Computed values

1. Ba2O(O2) [P4mm, no. 99]: HSE06 calculated band-gap energy 3.5 eV
2. Li2NiIn [F-43m, no. 216]: r²SCAN calculated band-gap energy 0.0 eV
3. NaAsTe2 [R-3m]: HSE06 calculated band-gap energy 1.2 eV
4. TlInSeS [P63/mmc, no. 194]: HSE06 calculated band-gap energy 0.9 eV
5. Pb2Ti3O8 [C2/m, no. 12]: r2SCAN+rVV10 calculated band-gap energy 1.9 eV
6. LaZn3P3 [P63/mmc, no. 194]: HSE06 calculated band-gap energy 0.6 eV; vs expt.: band gap = 0.4 eV (hexagonal ScAl3C3-type, powder, UV-Vis diffuse reflectance)
7. BaMg3TiN4 [I41/a]: HSE06 calculated band-gap energy 3.5 eV
8. BaGeSe3 [Cmc21, no. 36]: HSE06 calculated band-gap energy 1.9 eV